Task: estimate the DFT-r2SCAN result for B82-Zr2Al.
Answer: bulk modulus 108 GPa

Q: What does r²SCAN+U give for monoclinic CsFe2P5O16 (Pc)?
A: The G-modulus is 35 GPa and the Young modulus is 85 GPa.

Q: What does DFT-PBE give for UVN2 (Pnma)?
A: The largest site-resolved magnetic moment is 0.82 μ_B, the saturation magnetisation μ_0M_s is 0.24 T, the magnitude of the spin polarization at the Fermi level is 52 % and the energetic preference for ferromagnetism over the lowest-lying alternative ordering is 4 meV per magnetic atom.

Task: estimate the r²SCANh result for orthorhombic Li3Al3Se4S2 (Fdd2).
Answer: calculated electronic band gap 4.24 eV

Task: estimate the DFT-r2SCAN result for hexagonal Pt2ZrAl (P6_3/mmc).
Answer: magnetization M 0.00 Bohr magnetons per atom

Q: What does G₀W₀@HSE06 give for Ba5PHF8 (P4mm)?
A: The smallest direct quasiparticle gap from G0W0 on top of HSE06 is 4.01 eV and the minimum direct gap minus fundamental gap (G0W0 on HSE06) is 0.00 eV.

Task: estimate the DFT-PBE result for monoclinic Na2CrF4 (P2_1/c).
Answer: mass per unit volume 3.04 g/cm3, ΔE vs. competing phases 117 meV/atom and energy of cohesion 4.09 eV/atom

Q: What does r²SCAN+rVV10 give for MnSb2 (I212121)?
A: The largest site-resolved magnetic moment is 4.33 μ_B, the saturation magnetisation μ_0M_s is 0.00 T and the energetic preference for ferromagnetism over the lowest-lying alternative ordering is -51 meV per magnetic atom.
Experimentally, MnSb2 (Pnnm) has an ordered moment of 2.7 μB (for Mn, 4 K, powder neutron diffraction).